Computed values

Sb2STe2, sheet by PBE+D3(BJ) => computed smallest direct gap 0.882 eV
galena (PbS) [Fm-3m] by AM05 (remark: without LO-TO splitting) => ω$_{max}$(Γ) 59 cm^-1 [observed: highest zone-centre phonon 65.04 cm⁻¹ (300 K, zone-centre TO phonon)]
BiAuCl$_{4}$ [Cmmm, No. 65] by PBE+D3(BJ) => m$_{e}$* 0.45 m₀
CdPO$_{3}$ [R3, No. 146] by LDA (remark: doubtful) => m$_{e}$* 1.71 m₀
Al$_{2}$Ga$_{5}$P$_{2}$As$_{5}$ [R3m, No. 160], uniaxial strain ε = +3% along [1-100] by GGA-PBE => strain averaged over the two transverse directions -0.624 %
delafossite AlAuO$_{2}$ [R-3m, No. 166], initially R-3m by GGA-PBEsol => a-axis length 2.898 Å, lattice parameter c 18.26 Å, D$_{calc}$ 9.601 g/cc, average nearest-neighbor distance 1.966 Å, shortest distance between gold and a neighbouring atom 2.098 Å
InPd$_{2}$Sr$_{2}$ [C2/c, No. 15] by GGA-PBE => computed E$_{g}$ 0.00 eV
Nb$_{2}$AlAsS$_{4}$ [P-3m1, No. 164] by PET-OMat-S (machine-learned potential) => formation enthalpy -0.72 eV atom⁻¹